First-principles data

According to r2SCAN, Na3 O3 Pb1 Rb1 in P2₁ has a magnetic moment of 0.0 Bohr magnetons per atom.
According to r2SCAN+rVV10, thallium tetrathiophosphate in P4̄2₁c has a magnetic moment of 0.0 Bohr magnetons per atom.
At the r2SCAN level, C1 Fe6 Zn2 in Fm3̄m shows an average volume per atom of 11 A^3/atom.
At the PBE level, Cl6 Cu1 Mn1 Rb2 in I4/mmm shows a magnetic moment of 0.4 Bohr magnetons per atom.
According to DD-RSH-CAM, B1 H5 Mg1 in I4̄ has a computed bandgap difference (lowest direct − fundamental, DD-RSH-CAM) of 0.08 eV.
According to r2SCAN, copper ferrite in P4₁22 has a volumetric mass density of 5.44 g/cm^3, an energy relative to competing phases of 32 meV/atom and a cohesive energy (E_coh) of 4.91 eV/atom. In the lab, CuFe2O4 (tetragonal spinel, I41/amd) shows a density of 5.35 g/cm³ (X-ray density).
At the PBEsol+DMFT at 600 K level, Fe5 Li9 O14 in P1 (double counting: following, kelvin: 600) shows a share of the density of states projected onto magnetic ions at the poorer edge of that gap of 40 %.
At the r2SCAN level, chalcopyrite MnSnAs₂ shows a maximum altermagnetic spin splitting of 0.27 eV, a mean altermagnetic spin-splitting energy ⟨ΔE⟩ of 0.038 eV and an E(lowest non-altermagnetic order) − E(lowest altermagnetic order) of 10.9 meV per magnetic atom.
At the r2SCAN+D3 level, Cd(OH)₂·H₂O in Cmc2₁ shows an average volume per atom of 9 A^3/atom.
According to r2SCAN, iron silicon sulfide in Fd3̄m (remark: the magnetic order is undecided) has a magnetic moment of 0.0 Bohr magnetons per atom.
At the r2SCAN+rVV10 level, Cs2 O3 Rh1 in Immm shows a maximum atomic magnetic moment μ_max of 0.74 μ_B, a saturation magnetization of 0.00 T, a Fermi-level spin polarization magnitude of 0.0 % and a lowest energy among non-FM spin configurations, referenced to FM of -4.4 meV per magnetic atom.
According to r2SCAN, Br4 Ca1 K1 Na1 in Imma has a ΔE_f of -2.0 eV/atom.
According to PBE+D3, ordered Li₂Sr₀.₅Ca₂.₅ in R3̄m has an average volume per atom of 33 A^3/atom.
At the PBE level, L12 Pt₃Ga shows a ΔE_f of -0.4 eV/atom. When it is measured, the formation enthalpy is -165 kJ/mol (powder, direct synthesis calorimetry at 1373 K).
At the r2SCAN+U level, MnAlF5 in Cmcm shows a computed band gap E_g of 4.8 eV.
At the r2SCAN level, Be2 Ir2 U1 in I4/mmm shows a volumetric mass density of 14.52 g/cm^3, a cohesive energy (E_coh) of 6.08 eV/atom and a D(E_F) of 0.699 per eV per atom.
According to HSE06 with spin-orbit coupling, Bi2Ge2TeSe2S2 in P-3m1 has an E_g,dir − E_g (HSE06+SOC) of 0.00 eV and an E_g(HSE06) − E_g(HSE06+SOC) of 0.62 eV.
According to r2SCAN, lithium hexafluorosilicate in P312 has a magnetic moment of 0.0 Bohr magnetons per atom.
At the r2SCAN+rVV10 level, Ge2 La1 Mn2 in I4/mmm shows a magnetic moment of 0.0 Bohr magnetons per atom. As measured, it has a saturation moment per atom of 0.6 μB (ThCr2Si2 type, powder, 4.2 K, at 20 kOe, Faraday method).
According to r2SCAN+rVV10, Bi2 Se4 Sn1 in R3̄m has a ΔE_f of -0.4 eV/atom.
At the r2SCAN level, P1 Ru1 Sr1 in P4/nmm (without spin polarization) shows a volumetric mass density of 4.97 g/cm^3, a cohesive energy (E_coh) of 4.78 eV/atom and a D(E_F) of 0.54 per eV per atom.
According to r2SCAN, Fe6 Ge6 Sc1 in P6/mmm has a magnetic moment of 0.0 Bohr magnetons per atom.
At the r2SCAN+rVV10 level, As2 F3 Mn2 Ta1 in Cm shows a ΔE_f of -1.6 eV/atom.
At the r2SCAN level, Co2 Mn4 Si3 in Amm2 shows an average volume per atom of 12 A^3/atom.
According to PBEsol+DMFT at 600 K, paramagnetic, Ca1 Mn1 O2 in Fd3̄m (double counting: following, kelvin: 600) has a computed energy gap of the paramagnetic state from dynamical mean-field theory of 4.4 eV, a largest long-time local moment (z component, paramagnetic DMFT) of 4.9 μ_B and a largest instantaneous local magnetic moment along one axis from DMFT of 4.87 μ_B.
At the G0W0 from r2SCAN level, Al1 F6 H6 Li1 O2 in P3̄m1 shows a computed min. direct gap (G0W0, incl. SOC) of 12.41 eV and a lowest direct bandgap relative to the fundamental bandgap (one-shot GW with spin-orbit interaction) of 0.00 eV.
At the r2SCAN+D4 level, F1 S1 Sb1 in Pmc2₁ shows a ΔE_f of -1.2 eV/atom.
According to r2SCAN, F8 Ge1 Pd1 in Imm2 has a computed direct band gap of 1.29 eV.
At the r2SCAN level, Hf1 K2 O6 Rh1 in Fm3̄m shows a computed band gap E_g of 0.0 eV.
According to r2SCAN+rVV10, F7 K1 Lu2 in P4/mbm has an average volume per atom of 15 A^3/atom.
At the r2SCAN level, Cd3 K1 Na2 P3 in P6₃/mcm shows a volumetric mass density of 3.86 g/cm^3, an energy relative to competing phases of 55 meV/atom and a cohesive energy (E_coh) of 2.23 eV/atom.
At the HSE06+D3 level, dicalcium silicide in Fm3̄m shows an average volume per atom of 29 A^3/atom.